| Compound | Symmetry | System | Method | Remark | Volume [Å³/atom] | measured |
|---|---|---|---|---|---|---|
| anatase-type zirconia | I4₁/amd | - | DFT (PBE) | - | 14.6 | ZrO2 (P21/c): volume = 11.74 Å³/atom (diffraction) |
| Sn₂Ge₃Pb₇ | P3m1 | - | r2SCAN meta-GGA | - | 35.5 | - |
| Pb₄Zr₂Sb₂O₁₃ | Imm2 | - | r2SCAN meta-GGA | - | 14.6 | - |
| Cd3Zn2S3Se2 | Cm | - | DFT (PBE) | - | 25.2 | - |
| Sr₂ZrTiO₆ | Amm2 | 6 GPa | DFT (PBEsol) | - | 12.7 | - |
| hcp Ru | P63/mmc | - | DFT (PBEsol) | - | 13.5 | volume = 13.57 Å³/atom (diffraction) |
| Al2NP | R3m | - | DFT-LDA | - | 14.6 | - |
| Ge₃Si₃N₈ | Imm2 | - | r2SCAN meta-GGA | - | 9.1 | - |
| ZrTi₃N₄ | Pm3̄m | +2% uniaxial strain parallel to [001] | RPBE | - | 10.7 | - |
| lonsdaleite (carbon) | - | - | DFT (PBEsol) | - | 5.6 | volume = 5.66 Å³/atom (diffraction) |
| NiAs-type titanium monoselenide | - | - | r2SCAN meta-GGA | - | 17.2 | volume = 17.06 Å³/atom (diffraction) |
| LiICl2 | R-3m | at 1.5 GPa | PBE+D4 | - | 27.9 | - |
| In2SbAs | P-4m2 | at 6 GPa | DFT (PBE) | - | 29.6 | - |
| Se (selenium) | Pbam | 1 GPa | DFT (PBE) | - | 25.0 | Se (P21/c) at ambient pressure: volume = 30.13 Å³/atom (diffraction) |
| TiPtIr₂Si₄ | Pm | +3% uniaxial strain parallel to [001] | PET-MAD-S 1.6 (machine-learned potential) | - | 15.1 | - |
| Pt (platinum) | - | - | DFT-LDA | - | 14.7 | volume = 15.08 Å³/atom (diffraction) |
| SrTiO3 | R3m | - | DFT (PBEsol) | - | 12.0 | SrTiO3 (Pm-3m): volume = 11.91 Å³/atom (diffraction) |
| RbAlPBr | Cc | +1% biaxial strain in the (100) plane | DFT (PBEsol) | - | 31.5 | - |
| Sr₂ZnWO₆ (strontium zinc tungstate) | Fm3̄m | 8 GPa | PET-OMat-S (machine-learned potential) | - | 12.5 | Sr2ZnWO6 (Fm-3m) at ambient pressure: volume = 12.59 Å³/atom (diffraction) |
| TiRuNiGa | P4mm | - | DFT (PBEsol) | - | 13.2 | - |
| SiGe | Ama2 | +1.6% uniaxial strain parallel to [100] | PET-MAD-S 1.6 (machine-learned potential) | - | 21.6 | - |
| Na₅H₇Se₄O₁₈ | P1̄ | - | r2SCAN meta-GGA | - | 11.7 | volume = 11.94 Å³/atom (diffraction) |
| Pd₃Nb₂Se₈ | Pbam | - | DFT (PBEsol) | - | 22.1 | - |
| TmNiB4 | Pbam | - | DFT (PBE) | - | 9.4 | - |
| β-molybdenum digermanide | - | (001)-plane biaxial strain: +0.5% | PET-OMat-S (machine-learned potential) | - | 15.5 | unstrained MoGe2 (Pnma): volume = 15.65 Å³/atom (diffraction) |
| 3R-molybdenum disulfide | - | +1% uniaxial strain parallel to [0001] | GFN1-xTB (tight binding) | doubtful: it relaxed to a cell whose proportions differ from the given one's by over 8% | 18.0 | unstrained MoS2 (R3m): volume = 17.73 Å³/atom (diffraction) |
| NaMn₂InTe₄ | I4̄2m | +4.5% uniaxial strain parallel to [110] | SevenNet-l3i5+D3(BJ) (machine-learned potential) | - | 33.5 | - |
| PbLa₂TiO₆ | R3̄ | 1.5 GPa | DFT (PBE) | - | 15.1 | - |
| Magnéli phase V₅O₉ | - | - | DFT (PBEsol) | - | 9.8 | volume = 9.99 Å³/atom (diffraction) |
| zinc-blende GaSb | F-43m | - | DFT-LDA | - | 27.8 | - |
| Ni₅S₈ | C2/m | - | MACE-MPA-0 (machine-learned potential) | - | 15.9 | - |
| IrCu₂Al₃ | Fmm2 | - | DFT (PBE) | - | 14.3 | - |